DFT results

Formula & Space group & Case & Functional & Remark & Result & observed \\
\hline
KYO2 & R-3m & - & r²SCAN & - & volume 16.0 Å³ per atom & - \\
CaMgO$_2$ & #166 & -1% equibiaxial strain in (11-20) & GGA-PBE & - & electron band mass 0.36 mₑ & - \\
BaCaTi2O6 & P4/mmm & -2% uniaxial strain along [001] & GGA-PBEsol & doubtful & hole effective mass m$_h$* harmonically averaged over directions 1.139 mₑ & - \\
W$_7$Al & #10 & - & GGA-PBE & - & electronic density of states near the Fermi level (within about 0.2 eV) 0.491 states/eV per atom & - \\
LaCrGe3 & P63/mmc & -3% biaxial strain in the (0001) plane & GGA-PBEsol & - & volume 17.6 Å³ per atom & unstrained LaCrGe3 (P63/mmc): volume 19.20 Å³/atom (295 K, diffraction) \\
GeSi$_3$C$_3$Sn & #156 & - & DFT-LDA & doubtful: it includes the strain energy of another functional's geometry & E$_f$ 0.02 eV/atom & - \\
wurtzite MgTe & #186 & -0.75% equibiaxial strain in (0001) & optB88-vdW & - & hole effective mass m$_h$* harmonically averaged over directions 0.498 mₑ; E(ε) − E(0) 0.862 meV/atom; average of the two in-plane principal stresses (tension taken as positive) -0.492 GPa & - \\
Ti4CdSnC2 & P-6m2 & - & SevenNet-l3i5 (machine-learned potential) & without LO-TO splitting & maximum zone-center phonon frequency (no LO-TO splitting) 537 cm⁻¹ & - \\
ZrSiC$_2$ & #160 & +3.6% equibiaxial strain in (0001) & GGA-PBEsol & doubtful & static dielectric constant 20.0 & - \\
Al$_6$Ni$_2$PtRh$_3$ & #99 & -2.25% equibiaxial strain in (001) & r²SCAN & - & calculated VBM–CBM gap 0.00 eV & - \\
Al$_2$ScB$_5$As$_8$ & #8 & - & PET-OMAD-S (machine-learned potential) & - & Hill shear modulus 43.11 GPa; modulus of elasticity (Hill average) 109.6 GPa; ν$_H$ 0.271; speed of sound (longitudinal, polycrystalline) 5.430 km s⁻¹; transverse elastic wave velocity in the polycrystal 3.043 km s⁻¹; elastic Debye temperature θ$_D$ 393.9 K & - \\
Y$_3$CF$_5$ & #189 & pressure: 2 GPa & GLLB-SC & doubtful & hole effective mass m$_h$* harmonically averaged over directions 0.779 mₑ & - \\
InSbSe$_2$Te & #160 & (0001)-plane biaxial strain: +2%, cell clamped out of plane & PBE+D3(BJ) & - & nearest-neighbor distance averaged over all atoms 2.877 Å; minimum distance from Se to its nearest neighbors 2.833 Å; longest center-to-vertex distance in the Se coordination polyhedron 3.026 Å & - \\
Ga$_2$SeTe$_2$ & - & 2D form & GGA-PBEsol & - & work function 5.07 eV & - \\
tetragonal NbNaO$_3$ & #127 & - & DFT-LDA & - & ΔE (vs. Pm-3m phase) -23.75 meV/atom & - \\
GeBi$_2$S$_4$ & #119 & - & PET-OMat-S (machine-learned potential) & without LO-TO splitting & maximum zone-center phonon frequency (no LO-TO splitting) 222 cm⁻¹ & - \\